compound; space group; system; theory; remark; result; measured
δ-yttrium dihydride; -; -; r2SCANh; -; average volume per atom 12 Å³ per atom; volume 12.02 Å³/atom (diffraction)
NaBrO3; P213; -; DFT-LDA; -; average volume per atom 14 Å³ per atom; volume 15.09 Å³/atom (diffraction)
Ba₂YInSe₅; Cmc2₁, orthorhombic; geometry from r2SCAN plus rVV10 nonlocal correlation; GLLB-SC; -; calculated electronic band gap 2.3 eV; band gap 2.31 eV (powder, diffuse reflectance)
1T-ZrS2; P-3m1; on the r2SCAN+rVV10 structure; G₀W₀@PBE; -; calculated electronic band gap 1.8 eV; band gap 1.68 eV (n-type)
NaBH4; P42/nmc; -; r²SCAN; -; energy required to separate the solid into free neutral atoms 3.15 eV/atom; -
D03 Fe₃Ga; -; -; r2SCAN+rVV10; -; average volume per atom 12 Å³ per atom; Fe3Ga (Pm-3m): volume 12.67 Å³/atom (diffraction)
Ba2YbTaO6; Fm-3m; -; r2SCAN, corrected for spin-orbit coupling; -; enthalpy of formation -3.4 eV/atom; -
LaFe4Sb12; Im-3; -; vdW-DF2; -; spin magnetic moment of Fe 0.41 μ_B; -
CsErZnTe₃; Cmcm, orthorhombic; geometry from r2SCAN plus rVV10 nonlocal correlation; r2SCAN0; 4f levels left out; calculated direct band gap 3.00 eV; band gap 2.12 eV (approximate value)
L12 Zr₃Al; -; -; vdW-DF3-opt2; -; "elastic constant C33 153 GPa; elastic constant C44 76.9 GPa; elastic constant C66 76.9 GPa"; -
platinum diselenide (PtSe₂); P3̄m1, trigonal; r2SCAN-optimized structure; r2SCAN0; it relaxed far from the starting structure; calculated direct band gap 1.98 eV; -
beryllium (Be); P6₃/mmc, hexagonal; -; rev-vdW-DF2; without LO-TO splitting; highest-frequency Γ mode without LO–TO splitting 694 cm-1; -
calcium gallate (CaGa₂O₄); Pna2₁, orthorhombic; -; GGA-PBE; -; enthalpy of formation -2.2 eV/atom; -
thortveitite-type manganese pyrophosphate; -; -; GGA-PBE; -; calculated direct band gap 2.56 eV; -
Na₂In₂SiS₆; Cc, monoclinic; -; r²SCAN; -; average volume per atom 25 Å³ per atom; volume 24.43 Å³/atom (293 K, diffraction)
rhombohedral bismuth; -; -; B3LYP, Reuss's bound, as under hydrostatic pressure; -; bulk modulus K 6 GPa; bulk modulus 31.6 GPa
YNiGe₃; Cmmm, orthorhombic; -; vdW-DF3-opt2; -; "lattice constant a 4.085 Å; lattice parameter b 21.547 Å; unit cell dimension c 4.071 Å"; a = 4.054, b = 21.52, c = 4.062 Å (orthorhombic SmNiGe3-type, 300 K, Cmmm setting, powder x-ray diffraction with Si reference, on the paper's own axes)
Ba₄B₁₁O₂₀F; Cmc2₁, orthorhombic; r2SCAN-optimized structure; G₀W₀@PBE; -; calculated electronic band gap 7.8 eV; -
UB2; P6/mmm; -; GGA-PBEsol; -; spin magnetic moment of U 0.00 μ_B; -
nickel phosphorus trisulfide (NiPS₃); C2/m, monoclinic; -; PBE0; -; spin magnetic moment of Ni 1.56 μ_B; ordered moment 1.05 μB (monoclinic layered honeycomb, for Ni, quoted from earlier experiment)
α-bismuth triborate; -; -; r2SCAN+D3; -; "elastic constant C33 138 GPa; elastic constant C44 19.2 GPa; elastic constant C66 76.5 GPa"; -
LiCu₃TiS₄; P4̄3m, cubic; -; vdW-DF3-opt2; -; average volume per atom 18 Å³ per atom; -
zinc-blende ZnSe; F-43m; -; GGA-PBEsol; -; calculated electronic band gap 1.2 eV; band gap 2.6 eV (300 K)
1T-platinum disulfide; P3̄m1, trigonal; -; PBE0; "it relaxed far from the starting structure; the highest of several in any direction"; long-wavelength LO phonon frequency ωLO 352 cm-1; -
rhombohedral SbI3; R-3; on the r2SCAN+rVV10 structure; G0W0 and the Wannier-Mott model, for the lowest exciton, which may be dark or indirect; with the binding by the Wannier–Mott model; calculated opt. band gap 2.83 eV; band gap 2.2 eV
dicalcium magnesium disilicate (Ca₂MgSi₂O₇); P4̄2₁m, tetragonal; -; vdW-DF2; -; enthalpy of formation -3.2 eV/atom; formation enthalpy -3875.2 kJ/mol, or -3.347 eV/atom (298 K)
cubic Laves phase ZrZn₂; -; -; optB86b-vdW; -; enthalpy of formation -0.3 eV/atom; formation enthalpy -0.512 eV/atom (298 K)
omeiite (OsAs₂); Pnnm, orthorhombic; -; HSE06, corrected for spin-orbit coupling; -; enthalpy of formation -0.4 eV/atom; -
antifluorite potassium telluride; -; geometry from r2SCAN plus rVV10 nonlocal correlation; B3LYP; -; calculated direct band gap 3.43 eV; -
Ba₃Gd₂P₄S₁₆; Pbcn, orthorhombic; -; RPBE; -; "lattice constant a 19.968 Å; lattice parameter b 10.686 Å; unit cell dimension c 13.140 Å"; a = 19.127, b = 10.28, c = 12.648 Å (293 K, diffraction, on the paper's own axes)
cobalt triphosphide (CoP₃); Im3̄, cubic; -; PET-OMat, Reuss's bound at 300 K, on a structure that the potential relaxed and DFT didn't; -; bulk modulus K 146 GPa; bulk modulus 152 GPa (skutterudite)
perovskite praseodymium scandate; -; -; BLYP; of the electrons alone, at long wavelengths; "index of refraction 2.20; optical birefringence 0.0578"; PrScO3 (Pnma): refractive index 2.15 (film, at 400 nm, ellipsometry)